Experimentally, unstrained SiC (cubic, F-43m) has a smallest direct gap of 6.0 eV (300 K). Calculations on wurtzite SiC (uniaxial strain ε = -0.5% along [0001]) with DFT-PBEsol yield a theoretical direct gap E_g,dir of 3.813 eV. With DFT (r2SCAN), we obtain for cubic InPb (#221) an atomic volume of 28.8 Å3/atom. Calculations on monoclinic LaTaO4 (#13) (uniaxial strain ε = +1% along [001]) with DFT (r2SCAN) yield a unit-cell parameter a of 5.306 angstrom, a b of 5.700 angstrom, a cell length c of 5.535 angstrom, a ρ of 7.671 g/cm3, a nearest-neighbor distance averaged over all atoms of 2.004 angstrom and a smallest first-neighbour distance of tantalum of 1.867 angstrom. Calculations on tetragonal Sb2NAs (#115) with PW91 yield a theoretical band gap E_g of 0.00 eV. With WC, we obtain for BaAu2Se2 (I4/mmm) an elastic stiffness constant C44 of 12.57 GPa, a Voigt-Reuss-Hill Poisson ratio ν_VRH of 0.375, a longitudinal sound velocity v_l (polycrystalline) of 3.115 km s⁻¹, an aggregate shear-wave velocity V_S of 1.394 km s⁻¹ and a Debye characteristic temperature from elastic data of 162.2 K. With DFT-PBEsol, we obtain for trigonal AuBiO2 (#156) an atomic volume of 17.3 Å3/atom. Experimentally, Si (Fd-3m) has a volume of 20.02 Å³/atom (diffraction). With DFT (r2SCAN), we obtain for hexagonal diamond Si (#194) an atomic volume of 20.1 Å3/atom. Calculations on Nb2Mo4IrPt (Pm) with PET-OMAD-S (machine-learned potential) yield an atomic volume of 15.7 Å3/atom. With rev-vdW-DF2, we obtain for trigonal Si2CGe (#156) (uniaxial strain ε = +2.25% along [1-100]) an electronic DOS in a window of about ±0.4 eV centered on the Fermi energy of 0.215 states/eV per atom. Calculations on rhombohedral MgZnSn2O6 (#146) (under 6 GPa) with DFT-PBEsol yield a unit-cell parameter a of 5.246 angstrom, a cell length c of 13.85 angstrom, a ρ of 6.386 g/cm3, a nearest-neighbor distance averaged over all atoms of 2.017 angstrom, a smallest first-neighbour distance of magnesium of 2.023 angstrom and a distance from magnesium to the furthest atom in its first coordination sphere of 2.144 angstrom. Calculations on Al2AsSb (R3m) (-0.75% biaxial strain in the (0001) plane) with PBE+D3(BJ) yield a theoretical band gap E_g of 0.52 eV. Measurements on VN (Fm-3m) find a volume of 8.79 Å³/atom (diffraction). Calculations on rock-salt VN (Fm-3m) with DFT-PBE yield an atomic volume of 8.7 Å3/atom. Calculations on orthorhombic CoIr3 (#47) (cell parameters taken from CoCu3) with DFT-PBEsol yield a nearest-neighbor distance averaged over all atoms of 2.437 angstrom and an average Ir-site bond length (12 nearest neighbors) of 2.511 angstrom. With DFT-PBEsol, we obtain for orthorhombic ordered Hf0.5Ti0.5O2 (#26) (remark: doubtful) an electron effective mass m* of 1.53 m0. Calculations on orthorhombic Mo3SnS4Se4 (#25) (biaxially strained by -2.25% in the (010) plane) with PBE+D3(BJ) yield a distance from selenium to the furthest atom in its first coordination sphere of 2.702 angstrom and a perpendicular strain ε_⊥ along the (010) normal of 1.656 %. With DFT-PBEsol, we obtain for orthorhombic Sc3RuIr2P3 (#38) (+2% biaxial strain parallel to (010), zero out-of-plane strain) an electronic DOS in a window of about ±0.2 eV centered on the Fermi energy of 0.523 states/eV per atom, a strain energy of 15.80 meV per atom and a mean in-plane normal stress in the tension-positive convention of 8.426 GPa. With optB88-vdW, we obtain for trigonal HfSeTe (#156) (uniaxial strain ε = +1% along [11-20]) a theoretical band gap E_g of 0.00 eV. Calculations on PbCdSe2 (P3m1) with DFT-PBEsol yield an electron effective mass m* of 0.34 m0. Calculations on tetragonal ordered CdS0.5Te0.5 (#115) with DFT (r2SCAN) yield an orientationally averaged effective hole mass (harmonic average) of 0.240 m0. With DFT-PBE, we obtain for orthorhombic SrNiCd (#62) an enthalpy of formation of -0.13 eV atom⁻¹. With DFT (r2SCAN), we obtain for a sheet of HfTe2 (remark: doubtful: so small a gap may close between the k-points) a theoretical band gap E_g of 0.07 eV. Calculations on VCo2PtSi2 (P21/m) with SCAN yield an atomic volume of 11.8 Å3/atom. With DFT-PBEsol, we obtain for a sheet of HfSnS2Se2 (biaxial strain ε_∥ = -1.5%) (remark: doubtful) a work function of 5.95 eV. With DFT-PBEsol, we obtain for tetragonal RuNiAl2 (#123) (biaxially strained by -2% in the (110) plane) a perpendicular strain ε_⊥ along the (110) normal of 1.227 %. Calculations on trigonal CdZn5SeTe5 (#156) (biaxially strained by +2.4% in the (11-20) plane) with PET-OMAD-S (machine-learned potential) yield an atomic volume of 28.9 Å3/atom. Calculations on cubic TaRuSb (#216) with r²SCAN+SOC yield a bulk modulus B of 191 GPa. With DFT (r2SCAN), we obtain for monoclinic Ge2Sb2Te5 (#8) (uniaxial strain ε = -3% along [001]) a distance from tellurium to the furthest atom in its first coordination sphere of 3.437 angstrom and an average transverse strain of 0.723 %. Calculations on hexagonal Gd5Ga3B (#193) with PBE+U yield a magnetic moment per atom of 4.15 Bohr magnetons per atom. With DFT (LDA), we obtain for orthorhombic CoZnSiO4 (#74) a magnetic moment per atom of 0.00 Bohr magnetons per atom. With PET-OMat-S (machine-learned potential), we obtain for orthorhombic PtCu2Al3 (#42) an enthalpy of formation of -0.33 eV atom⁻¹. Calculations on tetragonal InAgO (#111) with DFT-PBEsol (remark: without LO-TO splitting) yield a highest phonon wavenumber at q = 0 (without LO–TO splitting) of 547 1/cm. Calculations on trigonal NbMoSe3Te (#156) with PBE+D3(BJ) yield a unit-cell parameter a of 3.393 angstrom, a cell length c of 12.94 angstrom, a ρ of 7.123 g/cm3, a nearest-neighbor distance averaged over all atoms of 2.595 angstrom, a smallest first-neighbour distance of tellurium of 2.778 angstrom and a distance from tellurium to the furthest atom in its first coordination sphere of 2.778 angstrom.